First-principles data

zinc(II) selenide (ZnSe); LDA; cell volume per atom: 21.6 A^3/atom [measured: volume = 22.76 Å³/atom (diffraction)]
Ge1 Pt1 Zr1 [F-43m]; MACE-MPA-0 (machine-learned potential); cell volume per atom: 19.8 A^3/atom [measured: Ge1 Pt1 Zr1 (Pnma): volume = 16.91 Å³/atom (295 K, diffraction)]
rutile germania [P42/mnm]; GGA-PBEsol; Hill shear modulus: 132.5 GPa; E_VRH: 333.4 GPa; elastic stiffness constant C11: 293.1 GPa; elastic stiffness constant C12: 171.9 GPa; elastic stiffness constant C13: 166.6 GPa; elastic stiffness constant C33: 533.9 GPa [measured: shear modulus = 150 GPa (tetragonal, isotropic average), Young's modulus = 378 GPa (tetragonal, isotropic average), C11 = 337.2 GPa (single crystal, ultrasonics), C12 = 188.2 GPa (rutile structure, 298 K), C13 = 187.4 GPa (single crystal, ultrasonics), C33 = 599.4 GPa (rutile structure, 298 K)]
delafossite copper gallium oxide, uniaxial [0001] strain of +1.2%; GGA-PBEsol; lowest zone-center optical phonon frequency (negative if imaginary): 130.4 1/cm; lattice thermal conductivity at 300 K, averaged over x, y and z: 27.76 W/m-K; average lattice thermal conductivity of the isotopically pure crystal at 300 K: 28.32 W/m-K
beryllium (Be) [P63/mmc]; GGA-PBEsol (remark: without LO-TO splitting); highest phonon wavenumber at q = 0 (without LO–TO splitting): 707 1/cm
Al1 C1 Nb1 W1 [P-6m2]; SevenNet-l3i5 (machine-learned potential) (remark: without LO-TO splitting); highest phonon wavenumber at q = 0 (without LO–TO splitting): 554 1/cm
LuYO3 [P3m1]; SCAN; hole effective mass mh* harmonically averaged over directions: 0.933 m_0
Sc2GaN3 [I4/mmm], -3% uniaxial strain along [001]; GGA-PBEsol; mean ε_trans: 0.942 %